- Pd<sub>3</sub>Pt<sub>5</sub>Si<sub>8</sub> [Pm], at 4.5 GPa: PBEsol a-axis lattice constant 5.517 Å, cell parameter along the b axis 3.533 Å, cell length c 11.85 Å, crystallographic density D<sub>x</sub> 10.92 g/cm^3, average nearest-neighbour interatomic distance 2.416 Å, distance from palladium to the closest atom in its first coordination shell 2.411 Å
- MoSi<sub>6</sub>W<sub>2</sub> [C222], -2% biaxial strain in the (001) plane: PBEsol a-axis lattice constant 4.488 Å, cell parameter along the b axis 7.782 Å, cell length c 6.686 Å, crystallographic density D<sub>x</sub> 8.991 g/cm^3, average nearest-neighbour interatomic distance 2.562 Å, distance from tungsten to the closest atom in its first coordination shell 2.583 Å
- double perovskite strontium copper tellurate, +2.4% biaxial strain in the (001) plane: r²SCAN a-axis lattice constant 5.554 Å, cell length c 8.292 Å, crystallographic density D<sub>x</sub> 6.004 g/cm^3, average nearest-neighbour interatomic distance 2.084 Å, distance from oxygen to the closest atom in its first coordination shell 1.908 Å, d<sub>max</sub> from O to its first coordination shell 2.030 Å; vs measured: unstrained Sr2CuTeO6 (I4/m): a = 5.431, c = 8.466 Å (diffraction)
- Cd<sub>2</sub>MgSe<sub>4</sub>Zn [I-4]: PBE a-axis lattice constant 6.034 Å, cell length c 12.04 Å, crystallographic density D<sub>x</sub> 4.777 g/cm^3, average nearest-neighbour interatomic distance 2.554 Å, distance from magnesium to the closest atom in its first coordination shell 2.590 Å, d<sub>max</sub> from Mg to its first coordination shell 2.590 Å